Simulation summary

Formula & Space group & Case & experiment & Method & Result \\
\hline
Ni3Ge2 & #63 & - & - & DFT (r2SCAN) & bulk modulus K 166 GPa \\
Tl2PuSbSe4 & #10 & - & - & r²SCAN+rVV10 & Pu spin moment magnitude (with SOC) 4.62 μB \\
C17H20ClN & P21 & - & - & r²SCAN+rVV10 & V/N 9 Å³/atom \\
rocksalt GaN & #225 & - & GaN (hexagonal, P63mc): electronic permittivity 5.35 (298 K); GaN (wurtzite, P63mc): refractive index 2.4 (at 555 nm, 300 K) & r²SCAN shifted to the HSE06 gap & long-wavelength refractive index 2.56; ε_∞ 6.57; index of refraction n for 589 nm light 2.64; E_onset (direct absorption, α = 1/μm) 4.16 eV; calculated absorption onset relative to the band gap 2.26 eV; E_onset (direct absorption, α = 10/μm) 5.07 eV \\
MgCu2Zn4 & #139 & - & - & DFT (r2SCAN) & per-atom electron population of the occupied Cu(3d) states 9.8; barycentre of the filled part of the Cu 3d band referenced to the Fermi energy -3.35 eV; per-atom electron population of the occupied Zn(3d) states 10; barycentre of the filled part of the Zn 3d band referenced to the Fermi energy -7.76 eV \\
Ni4Rh3Ir2 & #12 & - & - & r²SCAN with spin–orbit coupling & magneto-crystalline anisotropy energy density K_MCA 4.62 MJ/m³; magnetic anisotropy ΔE 0.55 meV per magnetic atom; μ₀H_K 19 T; magnetic hardness parameter 3.86; theoretical maximum energy product 77 kJ/m³; spin magnetization μ₀M 0.62 T \\
orthorhombic WO2 & #62 & - & WO2 (monoclinic, P21/c): formation enthalpy -589.5 kJ/mol (298 K) & r²SCAN+U & E_form -1.9 eV per atom \\
MnScPaO6 & #149 & - & - & r²SCAN+U & closest Mn–O contact distance 1.91 Å; closest Sc–O contact distance 2.08 Å; closest Pa–O contact distance 2.19 Å \\
Y4AgSe3 & #65 & - & - & DFT (r2SCAN) & E_form -1.6 eV per atom \\
cheremnykhite (Pb3Zn3V2TeO14) & - & - & - & DFT (r2SCAN) & per-atom electron population of the occupied Pb(6s) states 1.9; band center ε_6s − E_VBM of occupied Pb states -5.09 eV; per-atom electron population of the occupied Pb(6p) states 0.9; band center ε_6p − E_VBM of occupied Pb states -2.65 eV; per-atom electron population of the occupied Zn(3d) states 9.9; band center ε_3d − E_VBM of occupied Zn states -4.03 eV \\
Ni2InSn & #25 & - & - & DFT (r2SCAN) & E_form -0.2 eV per atom \\
Cu2GeS3 & #43 & - & - & r²SCAN with spin–orbit coupling & valence-band spin splitting 0.00 meV; conduction-band spin splitting 0.00 meV; spin-splitting parameter α of the conduction band 0.10 eV Å \\
AgNiIrF6 & #163 & - & - & r²SCAN+U & hole eff. mass (ab plane) 9.5 m0; m*_h,∥c 5.9 m0 \\
HgPtO2 & #166 & - & - & hybrid DFT (HSE06) & calculated E_g (with SOC) 0.00 eV \\
Nb5Ir7 & #25 & 193Ir Mössbauer parameters & - & DFT (r2SCAN) & average Mössbauer isomer shift (IS) referenced to iridium metal 0.83 mm/s \\
LiScPtSi & #216 & - & - & r²SCAN shifted to the HSE06 gap & long-wavelength refractive index 3.84; ε_∞ 14.8; index of refraction n for 589 nm light 5.46; E_onset (direct absorption, α = 1/μm) 2.02 eV; calculated absorption onset relative to the band gap 0.46 eV; E_onset (direct absorption, α = 10/μm) 2.04 eV \\
SrIr2Zn5 & Immm & - & - & DFT (r2SCAN) & abs. cross section per particle volume (small sphere in water, 400–700 nm) 21 μm²/μm³; abs. cross section per particle volume (small sphere in water, 700–1350 nm) 7.1 μm²/μm³ \\
YTe2 & #129 & - & - & r²SCAN+rVV10 & absorptive part ε_2 of the interband dielectric function averaged from 800 to 2500 nm 1.9 \\
EuCu2Ge2 & I4/mmm & - & - & DFT (r2SCAN) & absorptive part ε_2 of the interband dielectric function averaged from 800 to 2500 nm 34 \\
ScMgAu2Si2 & #187 & - & - & DFT (r2SCAN) & unscreened free-carrier plasma energy ħω_p 4.49 eV; unscreened plasma energy (minimum over polarisation directions) 4.09 eV; lowest bulk plasmon energy 16.68 eV; solar absorptance of an opaque sample 50 %; VLT (10 nm film) 23 %; spectral extent of optical hyperbolicity 0.00 eV \\
ordered PbSe0.25S0.75 & #65 & - & - & r²SCAN+rVV10 & mean Pb Bader volume 24.7 Å³; mean Se Bader volume 31.2 Å³; mean S Bader volume 28.4 Å³ \\
ordered In0.5Al0.5F2 & #12 & - & - & r²SCAN+rVV10 & hole effective mass along the b axis 0.22 m0; m*_h,∥c 1.0 m0; effective mass of holes normal to the (100) plane 43 m0 \\
Mg6Cu6Zn & #191 & - & - & DFT (r2SCAN) & ε′(633 nm) -24; ε″(633 nm) 17 \\
ZnCo(HPO3)2·5H2O & #2 & - & - & r²SCAN+U & bulk modulus K 28 GPa \\
BaMgVF6 & #163 & - & - & hybrid DFT (HSE06) & calculated direct gap E_g^dir 3.40 eV \\
La6RuAu2O & #14 & - & - & DFT (r2SCAN) & E_form -1.0 eV per atom \\
ordered Hf0.5Ti0.5Ir3 & #123 & - & - & DFT (r2SCAN) & elastic constant C11 572 GPa; elastic constant C12 119 GPa; elastic constant C13 235 GPa; elastic constant C33 464 GPa; elastic constant C44 234 GPa; elastic constant C66 116 GPa \\
Sr2CrNpO6 & #87 & - & - & hybrid DFT (HSE06) & calculated direct gap E_g^dir 3.13 eV \\
NiPt3 & #25 & - & - & DFT (r2SCAN) & saturation magnetization 0.36 T; DOS spin polarization at E_F -39 % \\
C40 CrSi2 & - & - & - & DFT (r2SCAN) & mean Cr Bader volume 9.9 Å³; mean Si Bader volume 12.4 Å³ \\
Ta & #229 & - & bulk modulus 200 GPa & DFT (r2SCAN) & bulk modulus K 204 GPa \\
KHICl & #6 & - & - & r²SCAN+rVV10 & per-atom electron population of the occupied Cl(3p) states 5.4; band center ε_3p − E_VBM of occupied Cl states -3.02 eV \\